AlGaN₂ (space group P3m1) by GGA-PBE → calculated maximum gap around the Fermi energy 3.140 eV, calculated E_LUMO − E_HOMO 3.140 eV
CrMn3Te4 (space group P-3m1) by GGA-PBEsol (remark: not the ground state; doubtful) → DOS within ~0.2 eV of EF 0.891 states/eV per atom, spin polarisation near the Fermi level -19.91 %
w-BN (space group P63mc), (11-20) surface, 6.4 Å film by GGA-PBE (remark: doubtful: it includes the strain energy of another functional's geometry) → surface energy per unit area 2.2 J m⁻²
Na₂LiRh₃O₆ (space group C2/m), neutral rhodium-on-sodium antisite defect (Rh_Na), 36 atoms per supercell by r²SCAN → mean outward displacement of first-shell atoms from the defect site -0.013 Å, largest displacement of a host atom 0.101 Å
Al₂B₃N₂P₃ (space group Cm) by LDA → lattice parameter a 19.30 Å, b-axis lattice constant 3.004 Å, lattice parameter c 4.096 Å, crystallographic density Dx 2.958 g/cm^3, mean nearest-neighbour distance 1.764 Å, β angle of the conventional unit cell 101.4 degrees
RuAl, (110) film, with a thickness of about 11 Å by GGA-PBEsol → DOS within ~0.2 eV of EF 0.994 states/eV per atom
Co₄Pd₃, (100) film, thickness ≈ 10 Å, indexed as {211} in the underlying cubic cell by GGA-PBEsol → DOS within ~0.2 eV of EF 1.074 states/eV per atom, spin polarisation near the Fermi level -70.84 %, maximum local spin moment 1.926 μ_B
Si2CGe (space group Pmc21) by GGA-PBE → DOS within ~0.2 eV of EF 0.090 states/eV per atom
antifluorite K₂ReCl₆ by HSE (remark: not the ground state) → maximum local spin moment 2.629 μ_B [observed: ordered moment = 2.6 μB (for Re, neutron diffraction)]
Hf₂WTiC₄ (space group C2/m) by GGA-PBE → DOS within ~0.2 eV of EF 0.310 states/eV per atom
Pt3NiSi4 (space group Pm), Al substituting for Si (next to 2 Ni and 4 Pt), 1 in 16 by GGA-PBEsol → lattice parameter a 5.443 Å, b-axis lattice constant 3.541 Å, lattice parameter c 5.884 Å, doped-site bond distance d_avg, averaged over the 6 nearest neighbours 2.517 Å, ΔV/V (per-atom volumes) 0.252 %
Mn2V2O7 (space group C2/m) by HSE → calculated maximum gap around the Fermi energy 0.955 eV, calculated E_LUMO − E_HOMO 0.955 eV, maximum local spin moment 3.971 μ_B [observed: band gap = 1.75 eV (beta, monoclinic thortveitite-like, powder, UV-vis diffuse reflectance); Mn2V2O7 (alpha, triclinic, P-1): ordered moment = 5.19 μB (single crystal, for Mn, 4 K, single-crystal neutron diffraction refinement)]